DFT results

- AlBAs₂ in P4̄m2, +0.75% biaxial strain in the (001) plane: HSE06 computed Eg^dir 1.187 eV, energy relative to the unstrained structure 1.167 meV per atom, mean in-plane normal stress in the tension-positive convention 1.374 GPa
- In₂O₃ in Pbcn, -0.75% uniaxial strain along [010]: PBEsol V/N 12 Å³/atom [observed: unstrained In2O3 (R-3c): volume 12.61 Å³/atom (diffraction)]